Computed values

## AlAgRuTi(110) surface [#216], 8.9 Å film
PBEsol results
theoretical VBM–CBM gap: 0.00 eV

## AlGaIn2P4 [#156]
PBE results
theoretical VBM–CBM gap: 0.68 eV
lab value: Al0.25Ga0.25In0.5P (alloy, F-43m): band gap = 2.25 eV (disordered alloy, at direct-indirect crossover composition)

## PbHgTe2 [P3m1], sheet, 3 layers
LDA results
theoretical VBM–CBM gap: 0.00 eV

## BN [#187], atomically thin sheet, 4 layers
HSE06 results
theoretical VBM–CBM gap: 5.70 eV
lab value: BN (P-6m2): optical gap = 6.1 eV (film, 1 layer, 10 K, deep-UV reflectance and photoluminescence)

## Rh2NdSi2(100) surface [#139], 6.0 Å film
PBEsol results
remark: 4f levels left out
theoretical VBM–CBM gap: 0.00 eV

## NaNO2(010) surface [#44], 8.1 Å film
HSE06@PBE results
theoretical VBM–CBM gap: 3.74 eV
lab value: bulk NaNO2 (Imm2): optical gap = 3.22 eV (77 K, optical absorption onset)

## AlGaO3(11-20) surface [#161], 4.9 Å film
PBEsol+D3(BJ) results
theoretical VBM–CBM gap: 2.07 eV
lab value: AlGaO3 (alloy, R-3c): band gap = 6.45 eV (film, XPS energy-loss onset)

## Al6Sb2PAs3 [Cm]
PBE0 results
theoretical VBM–CBM gap: 2.48 eV

## BiLi3(0001) surface [#194], 8.5 Å film
GLLB-SC results
theoretical VBM–CBM gap: 2.09 eV
lab value: bulk BiLi3 (Fm-3m): band gap = 0.7 eV (thermal gap)

## hexagonal close-packed Lu(0001) surface, 10.9 Å film
PBE results
theoretical VBM–CBM gap: 0.00 eV
lab value: bulk Lu (P63/mmc): band gap = 0 eV (a metal, no gap)

## MgTe3(100) surface [#113], 15.5 Å film
RPBE results
remark: doubtful: the cells may differ in a second way, such as a distortion that only some of them made, so their differences needn't come from the stated change
theoretical VBM–CBM gap: 0.16 eV

## SnCdSrH2(11-20) surface [#156], 11.9 Å film
PBEsol results
theoretical VBM–CBM gap: 0.32 eV